Calculated properties

Formula, Symmetry, Functional, Remark, Calculated VBM–CBM gap [eV], measured
trigonal Cd2MnTe3, "P3m1, #156", HSE06, -, 2.01, -
tetragonal MgSe2Zn, "P-4m2, #115", an optimally tuned hybrid with spin-orbit coupling, -, 3.65, -
tetragonal Cl7Cs3Mg2, "I4/mmm, #139", evGW0, -, 8.28, -
Hf12Sn3TaO32, P1, r²SCAN0, -, 2.34, -
monoclinic AlO4P, "P21, #4", r²SCAN, -, 6.29, AlO4P (phase not stated): optical gap 8.1 eV
rhombohedral IrRbS2, "R-3m, #166", HSE06, -, 2.28, -
triclinic Al7O48VW12, "P1, #1", HSE06, -, 3.13, -
tetragonal S4SeZn5, "I-4m2, #119", G0W0 with spin-orbit coupling, -, 3.36, -
CsTbZnSe3, Cmcm, r²SCAN+rVV10, 4f levels left out, 2.53, -
CdIn2SiAs4, I-42m, HSE06, -, 0.98, -
rhombohedral BrOTb, "R-3m, #166", rev-vdW-DF2, 4f levels left out, 2.27, -
MgZn2Se3, Cc, G0W0 with spin-orbit coupling, -, 3.21, -
tetragonal Cd2MgSe4Zn, "I-4, #82", r²SCANh, -, 2.29, -
Li5SbO5, C2/m, HSE06, -, 4.92, -
rock-salt GeSe, -, HSE06, -, 0.15, "GeSe (Pnma): band gap 1.0 eV (single crystal, optical absorption)"
orthorhombic CuGd2KS4, "Cmcm, #63", r²SCAN, -, 1.21, -